Calculated properties

compound, space group, case, theory, remark, average volume per atom [Å3/atom], experimental value
hexagonal Ag2O, P-3m1, +3% biaxial strain in the (0001) plane, DFT-r2SCAN, -, 14.5, unstrained Ag2O (Pn-3m): volume 17.50 Å³/atom (diffraction)
SnTiC2, R-3m, -, DFT-PBEsol, -, 11.6, -
rhombohedral Bi₃SbS₆, R3m, -, PET-MAD-S 1.6+D3(BJ) (machine-learned potential), -, 25.4, -
monoclinic Ga₂PAs, Cm, +4.5% biaxial strain in the (001) plane, PET-OMAD-S (machine-learned potential), -, 22.5, -
tetragonal CuO (cupric oxide), P4₂/mmc, at 4 GPa, DFT-PBE, -, 10.9, CuO (C2/c) at ambient pressure: volume 9.85 Å³/atom (diffraction)
hexagonal CdZn₂O₃ (cadmium zinc oxide), P6₃mc, +2.4% uniaxial strain along [0001], DFT-PBEsol, -, 13.2, -
WC-type niobium nitride, -, +1% uniaxial strain along [0001], DFT-r2SCAN, -, 10.9, unstrained NbN (P-6m2): volume 10.44 Å³/atom (diffraction)
monoclinic GaAl₄P₅ (gallium aluminum phosphide), Cm, -1% biaxial strain in the (001) plane, DFT-PBEsol, -, 20.2, -
orthorhombic Ni₂GeSi, Pmn2₁, -, PET-OMat-S (machine-learned potential), -, 12.9, -
hexagonal Cu₂TeSe, P6̄m2, -1% biaxial strain in the (0001) plane, DFT-PBE, -, 18.9, -
orthorhombic CdZnSn₄O₁₀ (cadmium zinc tin oxide), Amm2, -, MACE-MPA-0 (machine-learned potential), -, 14.1, -
monoclinic intermetallic Mn₃NiCu₂Al₆, P2/m, at 3 GPa, DFT-PBE, -, 12.7, -
cubic In (indium), Fm3̄m, -, DFT-PBEsol, -, 25.5, In (I4/mmm): volume 25.49 Å³/atom (diffraction)
trigonal Ca₂SbI, P3m1, -, SCAN, -, 39.1, -
InScO3, P3m1, -2.4% biaxial strain in the (11-20) plane, DFT-PBEsol, -, 11.4, -
tetragonal CoF₂ (cobalt(II) fluoride), P4₂/mnm, -, DFT-PBEsol, not the ground state, 11.3, volume 11.69 Å³/atom (diffraction)